First-principles data

* CdPbSeTe (P3m1), (11-20) surface, 4.6 Å film: optB88-vdW E$_{vac}$ − E$_{CBM}$ 3.4 eV
* CdAs (Pbca), (010) surface, 7.8 Å film: GGA-PBEsol E$_{vac}$ − E$_{CBM}$ 4.0 eV
* monoclinic Mo$_{3}$S$_{4}$SeTe (Cm), sheet, 1 monolayer: PBE+D3(BJ) (remark: doubtful) E$_{vac}$ − E$_{CBM}$ 3.6 eV
* monoclinic ordered Sc$_{0.75}$In$_{0.25}$N (C2/m), (010) face, 8.1-Å-thick slab: GGA-PBE E$_{vac}$ − E$_{CBM}$ 3.4 eV
* hexagonal WS$_{2}$ (P6$_{3}$/mmc), sheet, 2L: optB88-vdW E$_{vac}$ − E$_{CBM}$ 4.2 eV [expt.: WS2 (R3m): electron affinity 3.62 eV (film, 1 layer, inverse photoemission with UPS)]
* trigonal ordered In$_{0.5}$Al$_{0.5}$Sb (P3m1), (11$\bar{2}$0) face, 4.5-Å-thick slab: WC E$_{vac}$ − E$_{CBM}$ 3.8 eV
* trigonal ordered CuGa$_{0.5}$Al$_{0.5}$O$_{2}$ (P$\bar{3}$m1), (10$\bar{1}$0) face, 10.1-Å-thick slab: r2SCAN meta-GGA E$_{vac}$ − E$_{CBM}$ 3.8 eV
* Mo$_{3}$SeS$_{5}$, sheet: GGA-PBEsol (remark: doubtful) E$_{vac}$ − E$_{CBM}$ 3.9 eV
* sphalerite (ZnS), (110) face, 5.7-Å-thick slab: GGA-PBEsol E$_{vac}$ − E$_{CBM}$ 3.7 eV [expt.: electron affinity 3.8 eV ((110) face, photoemission ionisation energy minus band gap)]
* GeBiSbTe₄ (R3m, No. 160), isolated sheet, 1-layer slab: r2SCAN+rVV10 (remark: doubtful) E$_{vac}$ − E$_{CBM}$ 4.7 eV
* rhombohedral ScHgGaO$_{4}$ (R3m), (11$\bar{2}$0) face, 5.0-Å-thick slab: DFT-LDA E$_{vac}$ − E$_{CBM}$ 4.7 eV
* WMoS2Se2 (Cm), sheet, 2 layers: r2SCAN+D3(BJ) (remark: doubtful) E$_{vac}$ − E$_{CBM}$ 4.1 eV
* trigonal LiSbTe$_{2}$ (P$\bar{3}$m1), (10$\bar{1}$0) face, 11.1-Å-thick slab: HSE06 hybrid DFT E$_{vac}$ − E$_{CBM}$ 4.0 eV
* cotunnite-type CaH2 (Pnma), (010) surface, 3.5 Å film: GGA-PBEsol E$_{vac}$ − E$_{CBM}$ 1.9 eV
* monoclinic Hf$_{2}$ZrS$_{5}$Se (Cm), sheet, 1 monolayer: PBE+D3(BJ) E$_{vac}$ − E$_{CBM}$ 5.2 eV
* Hf2S3Se (Cm), sheet, 1 layer: DFT-LDA (remark: doubtful) E$_{vac}$ − E$_{CBM}$ 5.4 eV